Simulation summary

crystal & space group & system & functional & result & experiment \\
\hline
Sr2Fe2O5 & P4/mmm & - & r²SCAN & calculated direct band gap 1.66 eV & Sr2Fe2O5 (Ima2): band gap = 2.0 eV (film, optical transmission edge) \\
NiAl2O4 & Imma & - & r2SCAN+rVV10 & heat of formation -2.74 eV/atom & NiAl2O4 (cubic, Fd-3m): formation enthalpy = -1939 kJ/mol (298 K) \\
SmTmO3 & Pnma & - & PBE & heat of formation -3.48 eV/atom & - \\
Hg$_3$Cs$_2$I$_8$ & Cm, monoclinic & - & PBE & heat of formation -0.73 eV/atom & - \\
Ca6GaSiN2 & P4/mmm & - & r²SCAN & G-modulus 46 GPa; Young's modulus 110 GPa & - \\
AgRbBr$_2$ & R-3m, rhombohedral & nonmagnetic calculation & r2SCAN+rVV10 & cell volume per atom 46.5 Å³ per atom & - \\
Sc$_4$P$_3$ & R-3m, rhombohedral & - & r2SCAN+rVV10 & cell volume per atom 20.1 Å³ per atom & - \\
Sr$_2$TeBr$_2$ & P-3m1, trigonal & - & r2SCAN+rVV10 & cell volume per atom 35.0 Å³ per atom & - \\
Fe$_2$Ca$_2$O$_5$ & Ima2, orthorhombic & - & r2SCAN+U & crystallographic density D$_x$ 4.04 g/cm^3; energy above the convex hull of competing phases -14 meV atom⁻¹ & Fe2Ca2O5 (Pnma): density = 3.98 g/cm³ \\
In$_4$NaBr$_5$ & Immm, orthorhombic & - & HSE06 & calculated band gap 1.06 eV & - \\
CuBr & P63/mmc & - & r2SCAN+D4 & calculated band gap 0.86 eV & CuBr (zinc blende, F-43m): band gap = 3.05 eV (298 K) \\
TiCr$_2$O$_4$ & Fd-3m, cubic & - & r2SCAN+U & calculated band gap 0.21 eV & - \\
TiCu$_2$BaSe$_4$ & P2/c, monoclinic & - & r²SCAN & r2SCAN full-QHA average linear CTE at 300 K 17.4 10⁻⁶/K; fraction of the positive contribution to thermal expansion canceled by modes with negative Grüneisen parameters at 300 K (r2SCAN) 0.0 % & - \\
Lu2Ti2O5Se2 & P3m1 & - & r²SCAN & cell volume per atom 15.9 Å³ per atom & - \\
double perovskite ReMnCa$_2$O$_6$ & - & - & PBE & heat of formation -2.21 eV/atom & - \\
CaCrO3 & Pnma & - & r²SCAN & magnetic moment per atom 0.00 μB per atom & - \\